Task: estimate the LDA (VWN) result for TiPdSi2 (Pmc21) (-1% biaxial strain in the (100) plane).
Answer: calculated electronic band gap 0.00 eV

In the lab, CsPbClBr2 (alloy, Pnma) shows a band gap of 2.59 eV.
Task: estimate the GW (G₀W₀@LDA) result for CsPbClBr2 (P4/mmm).
Answer: calculated electronic band gap 2.95 eV